| crystal | symmetry | case | functional | remark | result | observed |
|---|---|---|---|---|---|---|
| Mg5ZnO6 | Cmmm | -1% (001) biaxial strain | rigid-ion Morse (force field) | - | average volume per atom 9.3 Å³ per atom | - |
| PdFe | Pm-3m | - | EAM (force field) | not the ground state | average volume per atom 13.1 Å³ per atom | - |
| Ta2Mo4CN5 | P3m1 | +2% biaxial strain in the (0001) plane | PBE | - | lattice parameter along the a axis 2.955 angstrom; cell length c 17.10 angstrom; D_calc 10.63 g/cm³; average nearest-neighbour interatomic distance 2.207 angstrom; distance from tantalum to the closest atom in its first coordination shell 2.222 angstrom; longest Ta–neighbour distance in the first coordination sphere 2.253 angstrom | - |
| RuGe | F-43m | - | PBEsol | - | average volume per atom 19.9 Å³ per atom | - |
| TaWCrN3 | P-6 | - | PBE | - | net spin moment 0.35 Bohr magnetons per atom | - |
| Mg2GeSiN4 | Pc | - | PET-OMat-S (machine-learned potential) | - | average volume per atom 11.5 Å³ per atom | - |
| In2GaScN4 | P3m1 | - | MACE-MPA-0 (machine-learned potential) | - | E_form -0.48 eV atom⁻¹ | - |
| ZrGe2SiO8 | P1 | - | PW91 | doubtful: it includes the strain energy of another functional's geometry | E_form -2.32 eV atom⁻¹ | - |
| VNbS4 | - | sheet, +2% uniaxial strain along a shortest lattice vector | LDA | doubtful | strain energy per atom 3.664 meV per atom; σ_2D (uniaxial, tensile positive) 1.857 N/m | - |
| zinc-blende InP | F-43m | -1% biaxial strain in the (001) plane | PBE | - | average volume per atom 26.2 Å³ per atom | unstrained InP (F-43m): volume = 25.03 Å³/atom (diffraction) |
| Re | P63/mmc | - | PET-MAD-S 1.6 (machine-learned potential) | - | average volume per atom 14.7 Å³ per atom | - |
| alpha-WO3 | P4/ncc | - | PET-OMat-S (machine-learned potential) | doubtful | average volume per atom 14.3 Å³ per atom | volume = 13.74 Å³/atom (diffraction) |
| Sn5GeSi4 | R3m | +1% biaxial strain in the (11-20) plane | PET-MAD-S 1.6 (machine-learned potential) | - | strain energy per atom 1.730 meV per atom; mean in-plane stress (negative in compression) 1.025 GPa | - |
| Na3CrCo2O6 | C2/m | - | PBE+U | - | average volume per atom 10.0 Å³ per atom | - |
| ScIn2Al2N5 | C2/m | - | PBE | - | electron effective mass m* 0.20 m_0 | - |
| Mg2SnSiO6 | R3 | - | rigid-ion Morse (force field) | - | C44 51.58 GPa; Poisson's ratio (Voigt–Reuss–Hill average) 0.302; longitudinal wave velocity of the polycrystalline aggregate 7.477 km s⁻¹; transverse sound velocity v_t of the polycrystalline aggregate 3.980 km s⁻¹; Debye temperature Θ_D from the average sound velocity 608.1 K | - |
| Ti2Sn | P63/mmc | - | revPBE | - | theoretical band gap E_g 0.00 eV | - |
| MnP-type CrP | - | +1.5% (001) biaxial strain | LDA | - | DOS within ~0.2 eV of E_F 0.797 states/eV per atom; strain energy per atom 6.588 meV per atom; mean in-plane stress (negative in compression) 5.981 GPa | - |
| zinc-blende AlAs | F-43m | - | WC | - | theoretical band gap E_g 1.35 eV | band gap = 2.13 eV (zincblende, 300 K, indirect) |
| KYIn2Sb2 | Pmm2 | at 3 GPa | PET-OMat-S (machine-learned potential) | doubtful: it relaxed to a cell whose proportions differ from the given one's by over 8% | average volume per atom 27.8 Å³ per atom | - |
| AgHgAsTe3 | Cc | - | PBE0@PBE | - | theoretical band gap E_g 2.02 eV | - |
| Rh | Fm-3m | - | r2SCAN | - | DOS within ~0.2 eV of E_F 1.264 states/eV per atom; Fermi-surface average of v_F 6.303 10⁵ m/s; T_m 1923 K | melting point = 2239 K (fcc) |
| SiGe | P3m1 | - | LDA | - | lowest zone-centre optic mode frequency (negative when imaginary) 57.74 1/cm | - |
| Gd2CF2 | P-3m1 | - | HSE06 | - | theoretical band gap E_g 1.41 eV | - |
| BiGe2InTe5 | P3m1 | - | rev-vdW-DF2 | - | average volume per atom 30.2 Å³ per atom | - |
| Ni2AsSb | Cm | - | PET-OMat-S (machine-learned potential) | - | G_VRH 39.61 GPa; Young's modulus (Voigt–Reuss–Hill average) 106.4 GPa | - |
| orthorhombic Ag2SO4 | - | -2% (100) biaxial strain | PBEsol | - | electron effective mass m* 0.48 m_0 | - |
| hcp Os | - | - | PET-OMAD-S (machine-learned potential) | - | lowest zone-centre optic mode frequency (negative when imaginary) 168.2 1/cm | - |
| SnCdZn2O4 | Pm | - | HSE06@PBE | - | theoretical direct band gap 1.867 eV | - |
| RuRh3Co2 | C2/m | +1.2% (001) biaxial strain | PBEsol | doubtful | strain energy per atom 6.203 meV per atom | - |
| Ge9Si | I-4m2 | - | PET-OMAD-S (machine-learned potential) | - | average volume per atom 22.5 Å³ per atom | - |
| Tc2Al | I4/mmm | -1.5% uniaxial strain along [001] | optB88-vdW | - | average volume per atom 14.3 Å³ per atom | - |